Simulation summary

When CoAl₆Ge₂ (space group #174) (ε = -4.5% along [11-20], all other strain components zero) is calculated with DFT (r2SCAN), the DOS near EF (about ±0.2 eV) is 0.302 states/eV per atom, the strain energy per atom is 15.43 meV/atom and the σ_uniaxial (tensile > 0) is -6.900 GPa. We ran DFT (r2SCAN) on ZrTiSi4 (space group P-1) and found that its V/N is 15.6 A^3/atom. In experiments on C28H20N2O4 (C2/c), a = 23.385, b = 5.364, c = 17.487 Å (single crystal, 123 K, single-crystal X-ray diffraction, on the paper's own axes). We ran r²SCAN+D3(BJ) on C28H20N2O4 (space group C2/c) (at 3 GPa) and found that its lattice parameter a is 22.57 Å, its cell length c is 15.47 Å, its volumetric mass density is 1.688 g/cm³, its mean NN distance is 1.156 Å, its shortest N nearest-neighbour distance is 1.376 Å and its first-shell N bond distance (max.) is 1.445 Å. When unstrained TiO2 (brookite, Pbca) is measured, the band gap is 3.0 eV. We ran TM on brookite titanium(IV) oxide (ε = +1.5% along [100], all other strain components zero) and found that its computed energy band gap is 2.38 eV. We ran DFT (PBEsol) on Mn2B (space group I4/mcm) (-1.5% uniaxial strain along [100]) and found that its DOS near EF (about ±0.2 eV) is 0.806 states/eV per atom, its strain energy per atom is 2.805 meV/atom and its σ_uniaxial (tensile > 0) is -6.686 GPa. We ran r²SCAN+D3(BJ) on Al2TeS4 (space group C2/m) and found that its formation energy is -0.90 eV atom⁻¹. When C34H26 (space group P-1) (at 1 GPa) is calculated with rVV10 (remark: without LO-TO splitting), the top zone-centre optical mode is 3134 cm^-1. When Ca₄Ag₃Ge (space group #166) (P = 1.5 GPa) is calculated with DFT (PBEsol), the computed energy band gap is 0.00 eV. When Nb₃Pt₅ (space group #123) is calculated with DFT (r2SCAN), the elastic modulus C33 is 393.6 GPa, the elastic modulus C44 is 118.6 GPa, the ν_VRH is 0.309, the longitudinal wave velocity of the polycrystalline aggregate is 4.840 km s⁻¹, the transverse acoustic velocity vT in polycrystalline form is 2.543 km s⁻¹ and the elastic-constant Debye temperature TD is 336.1 K. When C₇H₆N₂S₈ (space group #5) is calculated with rVV10, the V/N is 14.2 A^3/atom. When a sheet of SnMgSSe (+0.75% biaxial strain in its plane) is calculated with DFT (PBEsol), the directional harmonic mean hole mass ⟨1/mh*⟩⁻¹ is 1.378 mₑ, the strain energy per atom is 0.919 meV/atom and the mean normal membrane stress (tension positive) is 0.696 N/m. When Ga₂PAs (space group #164) is calculated with DFT (r2SCAN), the DOS near EF (about ±0.4 eV) is 0.348 states/eV per atom. When Ca₃Ga₄Si₂ (space group #12) ([100] axis strained uniaxially by -2%) is calculated with DFT (r2SCAN), the V/N is 21.7 A^3/atom. We ran hybrid DFT (HSE06) on Ca2IrZnC (space group P4/mmm) (at 5 GPa) and found that its DOS near EF (about ±0.2 eV) is 0.309 states/eV per atom. When CdZn₄S₂Se₃ (space group #160) (+2.4% (0001) biaxial strain) is calculated with PET-OMat-S (machine-learned potential), the V/N is 24.2 A^3/atom. When Co₂Pd₂Ni₃ (space group #8) (applied [010]–[100] shear of +3%) is calculated with PBEsol+DMFT (remark: doubtful: differences from other cells or methods may come from unequal k-meshes, smearings or other settings), the quasiparticle mass renormalization is 4.246. We ran hybrid DFT (HSE06) on rock-salt indium monoarsenide (remark: doubtful) and found that its elastic modulus C11 is 148.9 GPa. When Cs₂CaCd₂Te₄ (space group #12) is calculated with DFT (r2SCAN), the CBM effective mass is 0.42 mₑ. When RhPbS (space group #14) is calculated with DFT (LDA), the computed energy band gap is 0.00 eV. We ran WC on NbCoCu₄ (space group #216) and found that its computed energy band gap is 0.00 eV. When Co₅O₈ (space group #216) is calculated with DFT (r2SCAN), the volumetric mass density is 5.584 g/cm³, the mean NN distance is 1.859 Å, the lattice parameter a is 7.952 Å and the Co-site bond distance averaged over the first neighbor shell is 1.886 Å. In experiments on GeBr4 (P21/c), the volume is 34.68 Å³/atom (93 K, diffraction). We ran rVV10 on GeBr₄ (tetrabromogermane) (space group #121) and found that its V/N is 33.2 A^3/atom. When CaGeSe₂ (space group #227) is calculated with vdW-DF3-opt2, the min. optical phonon freq. at Γ (imag. as negative) is 17.66 cm^-1. When WSSe (space group #6) is calculated with r²SCAN+D3(BJ), the directional harmonic mean hole mass ⟨1/mh*⟩⁻¹ is 0.732 mₑ. We ran PET-OMat-S (machine-learned potential) on Ti₄CoSe₈ (space group #12) and found that its polycrystalline shear modulus in the Voigt-Reuss-Hill approximation is 38.11 GPa, its Young's modulus E in the Hill approximation is 91.84 GPa, its ν_VRH is 0.205, its longitudinal wave velocity of the polycrystalline aggregate is 4.274 km s⁻¹, its transverse acoustic velocity vT in polycrystalline form is 2.604 km s⁻¹ and its elastic-constant Debye temperature TD is 315.2 K. We ran MACE-MPA-0 (machine-learned potential) on La₃Cu₂Ge₄ (space group #12) and found that its incompressibility is 68 GPa. We ran hybrid DFT (HSE06) on Ir₂CoPdSi₂ (space group #156) (with the lattice vectors of Ir₂CoNiSi₂) and found that its magnetization M is 0.21 Bohr magnetons per atom. We ran RPA@PBEsol on TaCo (space group #221) (remark: not the ground state; doubtful: it includes the strain energy of another functional's geometry) and found that its formation energy is -0.10 eV atom⁻¹. When W₂Ru₅Ni (space group #38) (-2% (001) biaxial strain) is calculated with PET-MAD-S 1.6 (machine-learned potential), the V/N is 13.3 A^3/atom. We ran BLYP on NaCrF6 (space group Fm-3m) (remark: doubtful: it includes the strain energy of another functional's geometry) and found that its formation energy is -2.71 eV atom⁻¹. We ran SevenNet-l3i5 (machine-learned potential) on Ba7In3O2 (space group Cmmm) and found that its polycrystalline shear modulus in the Voigt-Reuss-Hill approximation is 11.41 GPa, its Young's modulus E in the Hill approximation is 30.01 GPa, its ν_VRH is 0.315, its longitudinal wave velocity of the polycrystalline aggregate is 2.807 km s⁻¹, its transverse acoustic velocity vT in polycrystalline form is 1.460 km s⁻¹ and its elastic-constant Debye temperature TD is 149.3 K. When WV₂MoSe₈ (space group #8) (-0.8% (100) biaxial strain) is calculated with rev-vdW-DF2, the DOS near EF (about ±0.4 eV) is 0.456 states/eV per atom, the strain energy per atom is 1.552 meV/atom and the average in-plane stress (tensile positive) is -1.611 GPa.